Computed values

Crystal; Space group; System; experimental value; Method; Volume [Å^3/atom]
D022 TaPd3; I4/mmm; +3% biaxial strain in the (001) plane; unstrained TaPd3 (I4/mmm): volume = 15.01 Å³/atom (diffraction); WC; 15
ZnNa2SiTe4; I-4; -; -; SCAN+rVV10; 32
ScNb2B4; Immm; -; -; HSE06; 11
fluorite-type CoSi2; Fm-3m; +1% biaxial strain in the (111) plane; unstrained CoSi2 (Fm-3m): volume = 12.87 Å³/atom (diffraction); LDA; 12